Simulation summary

Formula & Symmetry & Theory & Result & lab value \\
\hline
YReSi & P-62m & r²SCAN & volume 18.1 Å³ per atom & - \\
arsenic(V) chloride & Pmmn & r2SCAN+rVV10 & net moment 0.00 μB per atom & - \\
sodium dihydrogen orthophosphate & Fdd2 & DD-r2SCANH & computed band gap 10.46 eV & - \\
(HPOF2)(PF3) & P21/m & r2SCAN+D4 & net moment 0.00 μB per atom & - \\
elemental antimony & Cmce & r2SCAN+rVV10 & volume 31.9 Å³ per atom & Sb (R-3m): volume = 29.96 Å³/atom (4 K, diffraction) \\
LiRhS2 & P-3m1 & r²SCAN & net moment 0.00 μB per atom & - \\
MnPd2F6 & Aea2 & r2SCAN+U & density 5.66 g/cm³ & - \\
LiNi2H3 & C2/c & a learned potential, at 300 K with vibrations, on a structure that the potential relaxed and DFT didn't & volume at 300 K with vibrations by a learned potential 6.72 Å³ per atom & - \\